Calculated properties

When NbPt2Al (space group P4/mmm) is calculated with r²SCAN, the basal-plane resistivity due to electron-phonon scattering at 300 K is 18.12 uOhm cm, the c-axis electron-phonon resistivity at 300 K is 22.71 uOhm cm, the dimensionless electron–phonon coupling λel-ph is 0.592 and the electronic mean free path at T = 300 K is 7.346 nm. We ran HSE06 on orthorhombic V3Ru (space group Immm) and found that its density of states within about 0.2 eV of the Fermi energy is 0.470 states/eV per atom and its average Fermi velocity is 5.357 10⁵ m/s. When orthorhombic HgI (space group Cmme) is calculated with HSE06+D3(BJ) (remark: without LO-TO splitting), the highest Γ-point phonon frequency is 133 cm-1. As measured, HgI (I4/mmm) has a highest zone-centre phonon of 194 cm⁻¹ (Raman and infrared spectroscopy). We ran PBEsol on orthorhombic YGe3 (space group Cmcm) (ε_[010] = -2%, uniaxial) and found that its frequency of the lowest Γ-point optical mode (negative values denote imaginary frequencies) is 57.99 cm-1. We ran HSE06+D3 on tetragonal Bi2OS2 (space group P4/nmm) ((110) in-plane biaxial strain of +3%) and found that its (110) out-of-plane strain is -0.904 %. We ran r²SCAN on cubic ZrRuFeSn (space group F-43m) (ε_[110] = +0.8%, uniaxial) and found that its mass density is 9.555 g/cc, its average nearest-neighbor distance ⟨dNN⟩ is 2.736 angstrom, its distance from ruthenium to the closest atom in its first coordination shell is 2.737 angstrom, its longest center-to-vertex distance in the Ru coordination polyhedron is 2.755 angstrom and its strain averaged over the two transverse directions is -0.204 %. We ran HSE06 on SnSi3 (space group Cm) (+1.5% biaxial strain in the (001) plane) and found that its frequency of the lowest Γ-point optical mode (negative values denote imaginary frequencies) is 65.63 cm-1. We ran PBEsol on rhombohedral In3Al2NP4 (space group R3m) and found that its volume is 21.2 A^3/atom. We ran HSE06+D3 on α-N (space group Pa-3) (at 1 gigapascals) (remark: doubtful: two programs disagree under rVV10) and found that its unit-cell parameter a is 5.286 angstrom, its distance from nitrogen to the closest atom in its first coordination shell is 1.101 angstrom, its longest center-to-vertex distance in the N coordination polyhedron is 1.101 angstrom and its ΔV/V0 is -13.41 %. Experiment gives N2 (α, Pa-3) at ambient pressure a = 5.644 Å. We ran OFR2 on Au4AgIn (space group C2/m) and found that its volume is 17.7 A^3/atom. We ran PBEsol+U on cubic BaFeO3 (space group Pm-3m) (at 6 GPa) and found that its volume is 11.8 A^3/atom. Measurements on BaFeO3 (R3m) at ambient pressure find a volume of 13.08 Å³/atom (293 K, diffraction). When zinc blende Si0.5Ge0.5 (ε_[001] = +3.6%, uniaxial) is calculated with r²SCAN, the energy relative to the unstrained structure is 10.61 meV per atom and the axial stress under uniaxial loading (tensile positive) is 4.517 GPa.